First-principles data

crystal & symmetry & case & functional & remark & result & expt. \\
\hline
K₃TeO₄Cl & #215 & - & MVS & - & mean electron effective mass 0.73 m_e & - \\
MgCd₃S₄ & #12 & - & r2SCAN & - & lowest optical phonon at the zone centre (negative if imaginary) 73.33 cm⁻¹ & - \\
Bi2O2Se & I4/mmm & - & PBEsol & - & lowest optical phonon at the zone centre (negative if imaginary) 53.48 cm⁻¹; mean lattice thermal conductivity at 300 K 2.639 W/(m K); lattice thermal conductivity across the c axis at 300 K 3.187 W/(m K); lattice thermal conductivity along the c axis at 300 K 1.542 W/(m K); mean lattice thermal conductivity at 300 K with a single isotope of each element 2.658 W/(m K) & thermal conductivity 1 W/(m K) (polycrystal, 295 K, measured total), thermal conductivity 1.74 W/(m K) (single crystal, in the basal plane, 300 K, frequency-domain thermoreflectance), thermal conductivity 0.92 W/(m K) (single crystal, along c, 300 K, frequency-domain thermoreflectance) \\
Pb5SeTe4 & R-3m & - & WC & - & calculated smallest direct gap 0.638 eV & - \\
ZnGa₂SnN₄ & #25 & - & r2SCAN & - & calculated band gap 0.2 eV & - \\
Ti₄Zn & #139 & +2.4% biaxial strain in the (100) plane & MACE-MPA-0 (machine-learned potential) & - & energy relative to the unstrained cell 11.83 meV/atom; mean in-plane stress, positive in tension 4.629 GPa & - \\
ZrTiAu & #107 & - & r2SCAN & - & density 9.780 g/cm³; mean distance to the nearest neighbour 2.831 Å; lattice constant a 3.169 Å; lattice constant c 11.36 Å; mean distance from the Au site to its 12 nearest neighbours 2.999 Å & - \\
CaBi₂O₆ & #162 & +0.5% biaxial strain in the (0001) plane & BLYP+D3(BJ) & doubtful: it relaxed to a cell whose proportions differ from the given one's by over 8% & lowest optical phonon at the zone centre (negative if imaginary) 47.16 cm⁻¹ & - \\
Na₂LiInCl₆ & #146 & - & r²SCAN+D3(BJ)-ATM & doubtful & hole mass (harmonic mean over directions) 4.185 m_e & - \\
K₂AlTlTe₄ & #121 & - & DD-r²SCANH & - & calculated band gap 1.6 eV & - \\
AgHf₂Ti & #123 & - & MACE-MPA-0 (machine-learned potential) & - & elastic constant C44 60.91 GPa; Poisson's ratio (Hill average) 0.339; longitudinal speed of sound in a polycrystal 3.979 km/s; transverse speed of sound in a polycrystal 1.963 km/s; elastic Debye temperature 242.5 K & - \\
Ga₃ScO₆ & #148 & - & PBEsol & - & formation energy -2.2 eV/atom & - \\